Q: What does DFT-PBEsol give for LuIr₂B₂ (I4/mmm, no. 139)?
A: The total magnetic moment per atom is 0.0 μB per atom.

Q: What does DFT-r2SCAN give for Ti₂MoTc₂Co (P3̄m1, no. 164)?
A: The largest atom-resolved magnetic moment is 1.46 μB, the net magnetization is 0.15 T, the Fermi-level spin polarization magnitude is 51 % and the energy gain of the FM state over the most stable alternative spin configuration is 7 meV per magnetic atom.

Q: What does r2SCAN, harmonic give for HfAl₈C₇ (R3̄m, no. 166)?
A: The lowest zone-centre optical mode frequency calculated with r2SCAN (negative if imaginary) is 73 1/cm, the maximum Γ-point phonon frequency ω_max (r²SCAN, no non-analytic term correction) is 880 1/cm, the ω_min at cell-doubling q-points (r2SCAN, negative if imaginary) is 37 1/cm, the frequency of the most unstable phonon mode from r2SCAN (negative, or 0 if all modes are stable) is 0 1/cm, the upper limit of the r2SCAN phonon spectrum is 880 1/cm and the first moment of the normalized r2SCAN phonon density of states is 458 1/cm.

Measurements on FeRh (Pm-3m) find a volume of 13.41 Å³/atom (diffraction).
Task: estimate the DFT-r2SCAN result for B2 FeRh (Pm-3m).
Answer: V/N 13 Å^3/atom

Q: What does derived from HSE06, and from a hydrogen-like model (on r2SCAN's band mass), and from the study of a defect (r2SCAN, against HSE06's band edges) give for the Cl_{S} defect in Na₂PbS₂ (P3̄m1, no. 164)?
A: The ionised-donor formation energy ΔE_f at the CB minimum is 1.17 eV.

Q: What does revTPSS give for BaZr4N6 (P2/c)?
A: The V/N is 16 Å^3/atom.

As measured, MgS (Fm-3m) has a density of 2.68 g/cm³ (pycnometry) and a cohesive energy of 739 kJ/mol, or 3.83 eV per atom (heats of formation).
Task: estimate the r2SCAN+rVV10 result for MgS (P63/mmc).
Answer: volumetric mass density 2.67 g/cc and E_coh per atom 4.13 eV per atom

Q: What does r2SCAN+D4 give for Lu2Se3 (C2/m)?
A: The ΔH_f is -2.0 eV per atom.